Compound  Symmetry  Case  Functional  Remark  Cell volume per atom [Å³ per atom]  experiment
Cu3Ag  I4/mmm  -  HSE12  -  13.5  -
cubic GeMg2Se4  Fd-3m  3 GPa  HSE06  -  21.9  -
Ag2HgPbSe2Te2  Fmm2  -  r²SCAN  -  31.8  -
triclinic BrHf2I3Se4  P1  -  BEEF-vdW  -  34.2  -
NbTiSi  I4/mmm  -  PBEsol  -  15.4  -
tetragonal Ag2CaZn2  I4/mmm  -  r²SCAN  -  20.0  -
As2SSe2  R-3m  -1.5% biaxial strain in the (0001) plane  CHGNet 0.3.0+D3(BJ) (machine-learned potential)  -  21.4  -
tetragonal Hg2MgSe5Zn2  I-4m2  -  PET-MAD-S 1.6 (machine-learned potential)  -  26.1  -
hexagonal AlBiHNa  P63mc  -  vdW-DF-cx  -  23.4  -
tetragonal AuCl5Fr2  P4/mmm  -  AM05  doubtful: it relaxed to a cell whose proportions differ from the given one's by over 8%  37.8  -
GeC  P-6m2  -  GFN1-xTB (tight binding)  -  12.7  -
orthorhombic AlAs3Ga2InSb  Amm2  -  LDA  -  25.0  -
rhombohedral HfMgN2  R-3m  -1% strain applied along the [0001] axis  PET-OMAD-S (machine-learned potential)  -  11.0  -
cubic CoIn  Pm-3m  -  optPBE-vdW  -  15.4  -
tetragonal CuFSSr  P4/nmm  -  HSE06  -  17.1  volume 16.94 Å³/atom (diffraction)
cubic AlN (aluminum nitride)  Fm-3m  -1.6% strain applied along the [111] axis  LDA  -  8.0  unstrained AlN (P63mc): volume 10.43 Å³/atom (diffraction)
trigonal HfNZr  P3m1  -  PBEsol  -  15.6  -
trigonal STeTi  P-3m1  -  LDA  -  20.6  -
L10 AuCu  -  -0.8% strain applied along the [001] axis  N12  -  14.5  unstrained AuCu (P4/mmm): volume 14.39 Å³/atom (diffraction)
monoclinic Ba2CaPbSe4  P2/m  -  r²SCAN  -  32.1  -
CaZn  Pm-3m  -  HISS  -  25.7  -
orthorhombic Al2N3Sc  Imm2  -  SCAN+rVV10  -  11.6  -
NbAuAl2  P4/mmm  -  PBEsol  -  16.1  -
monoclinic N3Nb5V  Cm  -  HSE06  -  12.7  -